compound, space group, case, functional, remark, result, measured
Sr2Au3Ge, R-3m, -1.5% biaxial strain in the (0001) plane, WC, -, D(E) averaged from about 0.2 eV below to about 0.2 eV above EF 0.431 states/eV per atom, -
Y2AuZn, Pm, -, HSE06, -, ΔHf -0.64 eV atom⁻¹, -
W2RuN, "P-6m2, no. 187", -, PBEsol, -, bulk modulus K 359 GPa, -
Ti3Se4Te2, "P3m1, no. 156", -, HSE06+D3(BJ), -, cell volume per atom 21.7 Å^3/atom, -
PbGeCl2I2, "P-1, no. 2", -, rVV10, -, electron effective mass 0.45 m₀, -
KBaSb, "F-43m, no. 216", -, HSE06, doubtful, hole conductivity effective mass (directional harmonic mean) 1.100 m₀, -
beta-RbCuC2, -, -, MACE-MPA-0 (machine-learned potential), -, cell volume per atom 24.6 Å^3/atom, volume = 24.47 Å³/atom (diffraction)
Mg3Zr, "P4/mmm, no. 123", -, PBEsol, -, phonon-limited basal-plane resistivity at 300 K 12.40 μΩ·cm; phonon-limited resistivity along the c axis at 300 K 41.62 μΩ·cm; total EPC strength λ 0.305; electronic mean free path ℓ at 300 K 11.01 nm, -
NaAlSi, "P-6m2, no. 187", -, optB88-vdW, -, cell volume per atom 24.1 Å^3/atom, NaAlSi (P4/nmm): volume = 21.03 Å³/atom (diffraction)
CaLa2Ir, "R3m, no. 160", under 6 GPa pressure, r2SCAN, -, lowest optical-branch frequency at the BZ center (negative for an imaginary mode) 68.71 cm⁻¹, -
SrAuO2, "C2/m, no. 12", -, PBEsol, -, cell volume per atom 15.6 Å^3/atom, -
CsNaHgS2, "I-4m2, no. 119", -, WC, without LO-TO splitting, highest optical phonon frequency at Γ 275 cm⁻¹, -
SrMg3O4, "Cmmm, no. 65", -, vdW-DF-cx, -, ΔHf -2.76 eV atom⁻¹, -
NiAgGaAl, "F-43m, no. 216", -, GAM, -, lowest optical-branch frequency at the BZ center (negative for an imaginary mode) 143.9 cm⁻¹, -
Mg2AsN3, "Cmc21, no. 36", -, DD-RSH-CAM, -, calculated VBM–CBM gap 4.96 eV, -
AgSeF6, Fm-3m, -, PBEsol, without LO-TO splitting, highest optical phonon frequency at Γ 472 cm⁻¹, -
CaFeO2, "C2/m, no. 12", -, r2SCAN, -, net spin moment 0.89 μ_B/atom, -
Sc3HgGa2, "P4/mmm, no. 123", -, HSEsol, -, D(E) averaged from about 0.2 eV below to about 0.2 eV above EF 0.374 states/eV per atom, -
NaYRuH6, "F-43m, no. 216", -2.4% isotropic strain within the (111) plane, vdW-DF3-opt2, -, energy relative to the unstrained structure 5.532 meV per atom; average in-plane stress (tensile positive) -3.973 GPa, -
Ti2W2CN, I-4m2, -, TM, -, D(E) averaged from about 0.2 eV below to about 0.2 eV above EF 0.719 states/eV per atom, -
SrCaO4, C2, -3% biaxial strain in the (001) plane, PET-OMat-S (machine-learned potential), -, cell volume per atom 13.9 Å^3/atom, -
ZnAgAsO4, Cmcm, -, r2SCAN+D3(BJ), -, cell volume per atom 12.0 Å^3/atom, -
ScAg3As2O8, "C2/m, no. 12", +2% uniaxial strain parallel to [010], r2SCAN, without LO-TO splitting, highest optical phonon frequency at Γ 849 cm⁻¹, -
BaCd2F6, Immm, -, r2SCAN+rVV10, -, electron effective mass 0.47 m₀, -
ordered VS0.5SeTe0.5, "P3m1, no. 156", -, r2SCAN+D3(BJ), -, lowest optical-branch frequency at the BZ center (negative for an imaginary mode) 23.31 cm⁻¹, -
YSeF (yttrium fluoroselenide), "P63mc, no. 186", fixed BiSeF cell, PBEsol, -, lowest optical-branch frequency at the BZ center (negative for an imaginary mode) 42.27 cm⁻¹; average high-frequency dielectric constant 4.969; n∞ (orientational average) 2.229; refractive index difference ne − no -0.065, -
AuAsTe4, "C2/m, no. 12", -, HSE06, -, ΔHf 0.06 eV atom⁻¹, -
LaNiIn2Si, Imm2, on the lattice of LaPdIn2Si, PBEsol, -, D(E) averaged from about 0.2 eV below to about 0.2 eV above EF 0.296 states/eV per atom, -
Na2AuH5, "I4mm, no. 107", -, PBEsol, -, bulk modulus K 21 GPa, -
Fe2AlSi, P4/mmm, -1.2% biaxial strain in the (100) plane, LDA, -, D(E) averaged from about 0.2 eV below to about 0.2 eV above EF 0.824 states/eV per atom; mean Fermi speed 2.946 10⁵ m/s; energy relative to the unstrained structure 3.902 meV per atom; average in-plane stress (tensile positive) -5.247 GPa, -
Ga3BP4, R3m, -, BEEF-vdW, -, ΔHf -0.24 eV atom⁻¹, -
BaS3 (barium trisulfide), "Aea2, no. 41", -, SOGGA, -, cell volume per atom 26.6 Å^3/atom, BaS3 (P21212): volume = 24.16 Å³/atom (diffraction)